compound & symmetry & case & functional & remark & result & expt. \\
\hline
hexagonal WMoS$_{4}$ & #187 & - & r²SCAN & - & calculated widest gap near the Fermi level 0.922 eV; calculated gap between filled and empty levels 0.922 eV & WMoS4 (alloy, P63/mmc): band gap 1.4 eV (photoluminescence at ambient conditions) \\
In2Al2PAs3 & Pm & - & LDA & - & calculated widest gap near the Fermi level 0.710 eV; calculated gap between filled and empty levels 0.710 eV & - \\
trigonal Cd$_{3}$Be$_{3}$S$_{5}$Se & #156 & neutral missing beryllium atom ($\mathrm{v_{Be}}$) (site 3 of 3), 36-atom cell & PBEsol & doubtful: the moment doesn't fit the electron count, so bands are partly filled on this k-mesh & calculated widest gap near the Fermi level 1.561 eV; calculated gap between filled and empty levels 0.000 eV & - \\
CdHgZn2S4 & P3m1 & neutral Cd-on-Zn antisite (site 1 of 2), under +2.4% of biaxial strain in the (0001) plane, 32-atom cell & HSE06@PBE & - & calculated widest gap near the Fermi level 1.758 eV; calculated gap between filled and empty levels 1.758 eV & - \\
hexagonal In$_{2}$SeS & #187 & cadmium at the indium position ($\mathrm{Cd_{In}}$) (next to 1 In and 3 Se), 1 in 16 & HSE06 & doubtful & calculated widest gap near the Fermi level 0.886 eV; net spin moment of the cell 0.500 μB; largest spin moment on one atom 0.073 μB & - \\
trigonal HfSnSSe$_{3}$ & #156 & nitrogen at the sulfur position ($\mathrm{N_{S}}$), 1 in 4 & HSE06 & - & calculated widest gap near the Fermi level 0.664 eV; calculated gap between filled and empty levels 0.000 eV & - \\
trigonal Mg$_{2}$Zn$_{2}$S$_{3}$Se & #156 & under +1.6% of biaxial strain in the (0001) plane (on the ordered crystal's own axes) & PBE & - & calculated widest gap near the Fermi level 1.945 eV; calculated gap between filled and empty levels 1.945 eV & - \\
orthorhombic Y$_{2}$Sc$_{5}$InN$_{8}$ & #65 & zirconium at the yttrium position ($\mathrm{Zr_{Y}}$) (site 2 of 2), 25% Zr & PBE & - & calculated widest gap near the Fermi level 0.498 eV; calculated gap between filled and empty levels 0.000 eV & - \\
CaSeO4 & P6222 & - & HSE06@PBE & - & calculated widest gap near the Fermi level 5.725 eV; calculated gap between filled and empty levels 5.725 eV & - \\
W$_{2}$MoS$_{5}$Se & - & two-dimensional crystal & revPBE & - & calculated widest gap near the Fermi level 1.619 eV; calculated gap between filled and empty levels 1.619 eV & - \\
3C-SiC & - & neutral antisite carbon on the silicon sublattice ($\mathrm{C_{Si}}$), 54-atom cell & HSE06@PBE & - & calculated widest gap near the Fermi level 2.258 eV; calculated gap between filled and empty levels 2.258 eV & undoped SiC (cubic, F-43m): band gap 2.39 eV (300 K) \\
GeSi3 & Pmm2 & neutral Si interstitial, under +1% of biaxial strain in the (100) plane ({110} on the underlying cubic axes), 32-atom cell & rev-vdW-DF2 & - & calculated widest gap near the Fermi level 0.437 eV; calculated gap between filled and empty levels 0.000 eV & - \\
Mo2SSe3 & P3m1 & - & HSE06 & - & calculated widest gap near the Fermi level 1.178 eV; calculated gap between filled and empty levels 1.178 eV & - \\
tetragonal WMoO$_{6}$ & #129 & neutral missing oxygen atom ($\mathrm{v_{O}}$) (next to 1 W), 32-atom cell & PBE & - & calculated widest gap near the Fermi level 0.217 eV; calculated gap between filled and empty levels 0.000 eV & - \\
trigonal In$_{6}$PAs$_{5}$ & #156 & - & PBEsol0 & - & calculated widest gap near the Fermi level 1.000 eV; calculated gap between filled and empty levels 1.000 eV & - \\
calcite-type GaBO$_{3}$ & #167 & neutral antisite gallium on the boron sublattice ($\mathrm{Ga_{B}}$), 40-atom cell & HSE06@PBE & - & calculated widest gap near the Fermi level 5.352 eV; calculated gap between filled and empty levels 5.352 eV & - \\
tetragonal SnGeS$_{4}$ & #82 & - & PBEsol & - & calculated widest gap near the Fermi level 1.999 eV; calculated gap between filled and empty levels 1.999 eV & - \\
Si3Ge5 & P-43m & - & HSEsol & - & calculated widest gap near the Fermi level 0.815 eV; calculated gap between filled and empty levels 0.815 eV & - \\
orthorhombic SnSiO$_{4}$ & #65 & neutral missing silicon atom ($\mathrm{v_{Si}}$), 24-atom cell & r²SCAN & - & calculated widest gap near the Fermi level 2.980 eV; calculated gap between filled and empty levels 0.000 eV & - \\
Na4AgCl5 & C2/m & Te substituting for Cl (site 3 of 3), 1 in 15 & r2SCAN+D4 & - & calculated widest gap near the Fermi level 2.321 eV; calculated gap between filled and empty levels 0.288 eV & - \\
monoclinic Cd$_{5}$HgS$_{3}$Te$_{3}$ & #6 & neutral missing tellurium atom ($\mathrm{v_{Te}}$) (site 2 of 3), 24-atom cell & HSE06@PBE & - & calculated widest gap near the Fermi level 0.884 eV; calculated gap between filled and empty levels 0.884 eV & - \\
Be2Zn3Se2Te3 & Cm & neutral Te-on-Se antisite (next to 4 Be), 30-atom cell & r²SCAN & - & calculated widest gap near the Fermi level 1.382 eV; calculated gap between filled and empty levels 1.382 eV & - \\
CuAu-I AlGaAs$_{2}$ & - & - & HSE06@PBE & - & calculated widest gap near the Fermi level 1.571 eV; calculated gap between filled and empty levels 1.571 eV & - \\
tetragonal SiGe & #119 & sulfur at the germanium position ($\mathrm{S_{Ge}}$) (next to 2 Ge and 2 Si), under -0.8% of biaxial strain in the (001) plane, 1 in 15 & HSE06 & - & calculated widest gap near the Fermi level 0.790 eV; calculated gap between filled and empty levels 0.000 eV & Si0.5Ge0.5 (alloy, amorphous): optical gap 1.45 eV (film, hydrogenated a-Si,Ge:H, about 50 at.% Ge, glow discharge, Tauc plot) \\
Sn2S3Se & P3m1 & neutral S interstitial, under +1% of biaxial strain in the (0001) plane, 24-atom cell & HSE06 & - & calculated widest gap near the Fermi level 0.754 eV; calculated gap between filled and empty levels 0.754 eV & - \\
Ge3SiO8 & Pmmm & Ga substituting for Ge (site 1 of 3), 1 in 9 & r²SCAN & - & calculated widest gap near the Fermi level 3.202 eV; calculated gap between filled and empty levels 0.000 eV & - \\
rhombohedral Ge$_{3}$Si$_{3}$N$_{8}$ & #146 & neutral interstitial nitrogen ($\mathrm{N_{i}}$), 28-atom cell & HSE06@PBE & doubtful & calculated widest gap near the Fermi level 2.018 eV & - \\
orthorhombic Na$_{3}$AgS$_{2}$ & #72 & neutral antisite silver on the sodium sublattice ($\mathrm{Ag_{Na}}$) (site 1 of 2), 24-atom cell & HSE06 & - & calculated widest gap near the Fermi level 2.973 eV; calculated gap between filled and empty levels 2.973 eV & - \\
Ga2SeS & P-6m2 & neutral Se vacancy, 32-atom cell & HSE06@PBE & - & calculated widest gap near the Fermi level 0.924 eV; calculated gap between filled and empty levels 0.924 eV & - \\
rhombohedral Al$_{2}$PAs & #160 & selenium at the phosphorus position ($\mathrm{Se_{P}}$), 1 in 7 & r²SCAN & - & calculated widest gap near the Fermi level 1.717 eV; calculated gap between filled and empty levels 0.000 eV & - \\
CdZnIn4O8 & F-43m & neutral O vacancy (next to 3 In and 1 Zn), 28-atom cell & PBE & - & calculated widest gap near the Fermi level 0.213 eV; calculated gap between filled and empty levels 0.213 eV & - \\
TlGaSSe & - & two-dimensional crystal & PBE & - & calculated widest gap near the Fermi level 0.485 eV; calculated gap between filled and empty levels 0.485 eV & - \\